iron(III) fluoride (P6̄2c) by r2SCAN+U => site magnetic moment (max.) 4.07 μ_B, magnetic polarization J 0.00 T, energy advantage of parallel spin alignment over the best alternative arrangement -132 meV per magnetic atom [lab value: FeF3 (Fd-3m): ordered moment 3.32 μB (for Fe, by neutron scattering); FeF3 (R-3c): saturation magnetisation 0.004 T (300 K, weak net moment of antiferromagnet)]
zabuyelite (lithium carbonate) (C2/c) by r2SCAN meta-GGA => magnetic moment per atom 0.00 μ_B/atom
CmNiSnH₂ (P6₃/mmc) by DFT (PBEsol) => Hubbard-I f-to-conduction-band excitation energy 3.7 eV
Heusler Ni2MnSn (Fm-3m) by r2SCAN meta-GGA => volumetric mass density 8.86 g/cm^3, formation energy with respect to competing phases 10 meV/atom, crystal binding energy relative to isolated atoms 4.19 eV per atom, electronic DOS g(EF) 0.50 per eV per atom
YZnPO (R-3m) by r2SCAN meta-GGA => average volume per atom 16.4 Å³ per atom
zinc-blende manganese selenide by HSE06 hybrid DFT => site magnetic moment (max.) 4.40 μ_B, magnetic polarization J 0.00 T, energy advantage of parallel spin alignment over the best alternative arrangement -83 meV per magnetic atom
Co₅Si₂ (R3̄m) by DFT (PBE) => formation energy per atom -0.29 eV per atom
full-Heusler Co₂TiGe by r2SCAN meta-GGA => site magnetic moment (max.) 1.20 μ_B, magnetic polarization J 0.48 T, magnitude of the spin polarization at the Fermi level 100 %, energy advantage of parallel spin alignment over the best alternative arrangement 140 meV per magnetic atom [lab value: saturation moment per atom 0.485 μB (L2_1)]
CoFeO₃ (R3c) by r2SCAN+U => calculated bandgap energy 2.06 eV
Heusler Pd₂MnAl (Fm3̄m) by r2SCAN meta-GGA => average volume per atom 14.5 Å³ per atom
BaCaSiO₄ (P3m1) by r2SCAN meta-GGA => average volume per atom 14.6 Å³ per atom [lab value: BaCaSiO4 (P63mc): volume 13.17 Å³/atom (diffraction)]
CsCl-type HfOs by r2SCAN meta-GGA => shear modulus 131 GPa, Young's modulus 331 GPa
Ca₉Sb₄As₂O₂ (I4/m) by r2SCAN+rVV10 => volumetric mass density 3.91 g/cm^3, formation energy with respect to competing phases 72 meV/atom, crystal binding energy relative to isolated atoms 4.18 eV per atom
Mn₅Ni₈Cu₃Ga₄ (I4mm) by r2SCAN meta-GGA => site magnetic moment (max.) 3.74 μ_B, magnetic polarization J 1.11 T, magnitude of the spin polarization at the Fermi level 6 %, energy advantage of parallel spin alignment over the best alternative arrangement 7 meV per magnetic atom
MnCoB (P4/mbm) by r2SCAN meta-GGA => magnetic moment per atom 1.49 μ_B/atom
B2 cobalt monosilicide by r2SCAN meta-GGA => ε_misfit on Si(111) (best match with symmetry retained) 1.5 %, area of the smallest cell lattice-matched to silicon (111) to within 2% 13 Å², misfit strain for the best simple symmetry-preserving match to Si(111) 1.5 %, strain ε at the optimal simple lattice match with Si(111) 1.5 %
Ba₃Fe₂O₅F₂ (I4/mmm) by r2SCAN meta-GGA => ε_misfit on Fe(001) (best match with symmetry retained) 2.6 %, area of the smallest cell lattice-matched to iron (001) to within 2% 140 Å², misfit strain for the best simple symmetry-preserving match to Fe(001) 2.6 %, strain ε at the optimal simple lattice match with Fe(001) 2.6 %
Cu₂Ni₇O₉ (I4/mmm) by r2SCAN meta-GGA => site magnetic moment (max.) 1.57 μ_B, magnetic polarization J 0.00 T
Mn₂AsP (Pmmn) by r2SCAN meta-GGA => magnetic moment per atom 0.00 μ_B/atom
NaMn₂GaO₄ (I4̄2m) by r2SCAN+U => average volume per atom 13.2 Å³ per atom
MnFe₂Se₃ (I4̄m2) by r2SCAN meta-GGA => site magnetic moment (max.) 4.24 μ_B, magnetic polarization J 0.00 T, energy advantage of parallel spin alignment over the best alternative arrangement -245 meV per magnetic atom
rock-salt lithium chloride (Fm3̄m), partner: Li(001) by DFT (PBEsol) => work of adhesion to Li(001) (PBEsol) 0.29 J m⁻²
MnFeCo₂ (Fm3̄m), double counting: fixed, kelvin: 600 by PBEsol+DMFT at 600 K with a fixed double counting, paramagnetic => band gap of the paramagnetic state from DMFT 0.0 eV, maximum persistent local moment μ_loc (one Cartesian component, paramagnetic DMFT) 3.3 μ_B, largest DMFT instantaneous on-site magnetic moment (z component) 3.50 μ_B
MnFe4Co5 (P4/mmm) by r2SCAN meta-GGA => average volume per atom 11.5 Å³ per atom